Computed values

Compound & Symmetry & Theory & Remark & Net magnetic moment [μB/atom] & expt. \\
\hline
IrSbTe & No. 198 & r2SCAN+D4 & - & 0.00 & - \\
full-Heusler Co2TiSn & - & r²SCAN & - & 0.50 & net moment = 0.492 μB/atom (at 5 K, by SQUID magnetometry, on a polycrystal) \\
BaVN2 & Cmce & r²SCAN & - & 0.00 & - \\
Ruddlesden-Popper Sr2TiO4 & No. 139 & r2SCAN0 & - & 0.00 & - \\
Bi17W3O34 & P1 & r2SCAN+U+rVV10 & the magnetic order is undecided & 0.02 & - \\
NiSb3 & No. 204 & r²SCAN & - & 0.00 & - \\
Ag3MoO3F3 & No. 146 & r²SCAN & - & 0.00 & - \\
Sc4Sn3 & I-43d & r²SCAN & - & 0.00 & - \\
delafossite AgInO2 & R-3m & r2SCAN+rVV10 & - & 0.00 & - \\
AgCr5S8 & P21/m & r²SCAN & the magnetic order is undecided & 0.00 & - \\
Li5NbO5 & No. 12 & r²SCAN & - & 0.00 & - \\
KTm2Cu3Se5 & No. 63 & r2SCAN+rVV10 & 4f moments left out & 0.00 & - \\
Ti2Sn3O10 & No. 113 & HSE & - & 0.00 & - \\
Sc4FeAl3 & No. 123 & r²SCAN & the magnetic order is undecided & 0.13 & - \\
Cd5TeS4 & I-4m2 & r2SCAN+rVV10 & - & 0.00 & - \\
Co3Ga2Sb2 & No. 71 & r²SCAN & the magnetic order is undecided & 0.25 & - \\
EuZnGe & No. 194 & r²SCAN & - & 2.34 & saturation moment per atom = 2.333 μB (hexagonal ZrBeSi-type, single crystal, in a saturating field, 1.8 K, SQUID magnetometry) \\
Cu2ZnSnTe2Se2 & No. 5 & r2SCAN+rVV10 & - & 0.00 & - \\
AgZnInTe3 & No. 20 & r2SCAN+rVV10 & - & 0.00 & - \\
Ag2ZrTeO6 & No. 148 & HSE & - & 0.00 & - \\
Li2Sn(OH)6 & No. 14 & r²SCAN & - & 0.00 & - \\
YRu3B2 & No. 191 & r²SCAN & - & 0.00 & - \\
YMnO3 & No. 185 & r²SCAN & the magnetic order is undecided & 0.27 & YMnO3 (hexagonal, P63cm): saturation moment per atom = 0.04 μB (in a saturating field, average per Mn over oxygen-deficient strained film on Al2O3 with coexisting ferromagnetic and antiferromagnetic regions, SQUID magnetometry) \\
Fe & No. 225 & r²SCAN & - & 2.78 & Fe (α, bcc, Im-3m): saturation moment per atom = 2.216 μB \\